| formula | symmetry | system | theory | remark | result | experimental value |
|---|---|---|---|---|---|---|
| NiAuAg2 | R3m | - | r²SCAN | - | cell volume per atom 16 Å³/atom | - |
| Hf2SnS2Se4 | P3m1 | +3% biaxial strain in the (0001) plane | HSE06+D3(BJ) | - | cell volume per atom 24 Å³/atom | - |
| BrClF4HfK2 | Cm | - | GGA-PBEsol | - | bulk modulus B 15 GPa | - |
| scheelite-type barium tungstate | - | (001) in-plane biaxial strain of +3% | GGA-PBEsol | without LO-TO splitting | highest optical phonon frequency at Γ 911 cm-1 | unstrained BaWO4 (scheelite, I41/a): highest zone-centre phonon 926 cm⁻¹ (single crystal, 300 K, Raman scattering) |
| F6KLaSn | P3 | - | GGA-PBEsol | - | reciprocal of the direction-averaged inverse hole effective mass 2.403 m_e; G_Hill 21.09 GPa; isotropic Young's modulus in the Voigt–Reuss–Hill (VRH) scheme 55.70 GPa; C11 73.32 GPa; C12 40.33 GPa | - |
| GeSi5 | I-4m2 | - | r²SCAN | without LO-TO splitting | highest optical phonon frequency at Γ 505 cm-1 | - |
| Sr3Lu2Ag2O5Se2 | I4/mmm | - | SevenNet-l3i5 (machine-learned potential) | without LO-TO splitting | highest optical phonon frequency at Γ 695 cm-1 | - |
| Hf4S6Se4Sn | P3m1 | - | r²SCAN+D3(BJ) | - | cell volume per atom 24 Å³/atom | - |
| YScC | P2/m | +0.8% uniaxial strain along [010] | PET-OMat-S (machine-learned potential) | without LO-TO splitting | highest optical phonon frequency at Γ 504 cm-1 | - |
| In2Ga2AsP3 | Pm | - | r²SCAN | - | calculated band gap 1.2 eV | - |
| BaCo2Sb2 | I4/mmm | - | PBEsol+SOC | - | near-Fermi-level density of states (DOS, window half-width ≈ 0.2 eV) 0.672 states/eV per atom; max. atomic spin moment m_s 0.836 Bohr magnetons; maximum absolute site-resolved orbital moment m_orb 0.071 Bohr magnetons | - |
| InMg2NaSe4 | Cm | constrained to the Mg2AgInSe4 lattice | GGA-PBEsol | - | calculated lowest direct band-gap energy E_dir 1.098 eV | - |
| HgTe5Zn4 | R3m | ε_[1-100] = +3%, uniaxial | Stillinger-Weber (force field) | - | cell volume per atom 30 Å³/atom | - |
| SbCl2Br | P1 | - | rVV10 | - | crystal density 3.483 g cm⁻³; nearest-neighbor distance averaged over all atoms 2.519 Å; a-axis lattice constant 4.145 Å; unit-cell edge length b 5.749 Å; unit-cell parameter c 6.435 Å; mean distance between the antimony site and the 3 closest atoms 2.529 Å | - |
| AgCdCuSe4Si | I-4 | - | HSE | - | calculated band gap 1.4 eV | - |
| Cu3W | Pm-3m | - | r²SCAN | doubtful | mean ρ_0 × λ over crystal directions 8.483 10⁻¹⁶ Ω m² | - |